{"formula": "Ti2Mo2S7Te", "sg": "P3m1", "case": "In_Ti defect (3-fold site), site fraction 1/8", "xc": "r²SCAN+D3(BJ)", "lattice constant a [Å]": 3.274, "lattice constant c [Å]": 25.15, "mean distance from the doped site to its 3 nearest neighbours [Å]": 2.465, "change in volume per atom [%]": 1.256}
{"formula": "Cd2Zn4STe4Se", "sg": "Cm", "xc": "PET-OMat-S (machine-learned potential)", "shear modulus (Hill average) [GPa]": 19.19, "Young's modulus (Hill average) [GPa]": 50.13, "highest zone-centre vibration of the computed cell [cm⁻¹]": 260.9, "energy of mixing from Cd2Zn4STe5 and Cd2Zn4SSe5 in the Cm structure [meV/atom]": 12.96, "Poisson's ratio (Hill average)": 0.306, "longitudinal speed of sound in a polycrystal [km/s]": 3.604}
{"formula": "Nb2Ni2GeSi", "sg": "Pmc21", "case": "(010) slab, slab thickness = 21.3 Å", "xc": "r2SCAN meta-GGA", "density of states within about 0.2 eV of the Fermi level [states/eV per atom]": 0.699}
{"formula": "rhombohedral BiFeO3", "sg": "R3c", "xc": "HSE12", "calculated widest gap near the Fermi level [eV]": 4.025, "calculated gap between filled and empty levels [eV]": 4.025, "largest spin moment on one atom [μB]": 4.130, "experiment": "ordered moment = 3.9 μB (for Fe, give or take 0.2, including the spin that spreads onto neighbouring oxygen, at 5 K, by inelastic neutron scattering, on a single crystal)"}
{"formula": "InGaPSb", "sg": "P3m1", "case": "Sn_In defect, 11.1% Sn-doped", "xc": "r²SCAN+D3(BJ)", "density of states within about 0.4 eV of the Fermi level [states/eV per atom]": 0.170}
{"formula": "ordered PbS0.5Te0.5", "sg": "R3m", "xc": "r2SCAN meta-GGA", "lattice constant a [Å]": 4.312, "lattice constant c [Å]": 23.93}
{"formula": "CaY5Se6", "sg": "C2/m", "case": "(010) slab, slab thickness = 12.1 Å", "xc": "r2SCAN meta-GGA", "mean distance to the nearest neighbour [Å]": 2.834, "distance between the film's outermost nuclei [Å]": 10.49, "shortest distance between two atoms [Å]": 2.768}
{"formula": "CsAuSe3", "sg": "C2/c", "case": "(010) slab, slab thickness = 13.1 Å", "xc": "r2SCAN meta-GGA", "calculated smallest direct gap [eV]": 1.685}
{"formula": "Mg4Hf4CuAg3Zn4", "sg": "P-43m", "xc": "optB86b-vdW", "remark": "doubtful: it includes the strain energy of another functional's geometry", "energy of mixing from MgHfCuZn and MgHfAgZn in the F-43m structure [meV/atom]": -0.514}
{"formula": "Pt2Ag3", "sg": "R-3m", "xc": "EAM (force field)", "shear modulus (Hill average) [GPa]": 49.19, "Young's modulus (Hill average) [GPa]": 133.7, "elastic constant C11 [GPa]": 284.8, "elastic constant C12 [GPa]": 152.2, "elastic constant C13 [GPa]": 106.9, "elastic constant C33 [GPa]": 183.2}
{"formula": "Zr3GaN2", "sg": "P63/mmc", "case": "As_N defect, site fraction 1/12", "xc": "SOGGA", "density of states within about 0.4 eV of the Fermi level [states/eV per atom]": 0.416}
{"formula": "Ba2Mg4SbAsBi2", "sg": "Cm", "xc": "DFT (PBEsol)", "remark": "doubtful", "electron effective mass [m_e]": 0.32}
{"formula": "YSbS3", "sg": "P21/m", "case": "(010) surface, 8.1 Å film", "xc": "r2SCAN meta-GGA", "surface energy [J/m2]": 0.5}
{"formula": "RuWO5", "sg": "Amm2", "case": "under -0.75% of biaxial strain in the (100) plane (on the ordered crystal's own axes)", "xc": "HSEsol", "density of states within about 0.4 eV of the Fermi level [states/eV per atom]": 0.142}
{"formula": "palmierite-type Ba3Nb2O8", "case": "Ir_Nb defect, site fraction 1/4", "xc": "HSE06 hybrid DFT", "lattice constant a [Å]": 6.059, "lattice constant c [Å]": 21.29, "mean distance from the doped site to its 4 nearest neighbours [Å]": 1.848, "change in volume per atom [%]": -0.787}
{"formula": "InAlPAs", "sg": "Pmn21", "case": "(100) surface, 10.2 Å film", "xc": "r²SCAN+rVV10", "electron affinity [eV]": 4.2}